Computed values

Compound; Symmetry; Method; Result; measured
Ni2Po2Cl; I4/mmm, no. 139; r²SCAN; volume 22.0 A^3/atom; -
BaPoO3; P4/mbm; HSE; "crystallographic density D_x 7.77 g cm⁻³; energy above the lowest-energy combination of other phases 18 meV atom⁻¹"; -
spinel CdSc2S4; -; r²SCAN; net magnetization 0.00 Bohr magnetons per atom; -
Bi2MoO6; Aea2, no. 41; r2SCAN, of the electrons alone, at long wavelengths; "index of refraction 2.410; Δn 0.099"; -
Bi2Mg4Te3I2; P-3m1; optB86b-vdW; net magnetization 0.00 Bohr magnetons per atom; -
Sr(IO3)2; P21, no. 4; r²SCAN; "largest squared coupling factor of the longitudinal thickness mode 14.4 %; highest longitudinal piezoelectric charge constant 23.5 pC/N; e_33,max 1.02 C m⁻²; highest e31,f of a substrate-clamped film 0.64 C m⁻²; maximum piezoelectric voltage constant g_33 192.0 mV m/N; largest ratio of the squared effective piezoelectric coefficient e31,f to the absolute permittivity 3.8 GPa"; -
ZnSb2O3Cl2; Pnma, no. 62; optB86b-vdW; volume 19.2 A^3/atom; volume = 19.29 Å³/atom (298 K, diffraction)
Na3LuO2F2; R-3m, no. 166; r²SCAN; volume 12.7 A^3/atom; -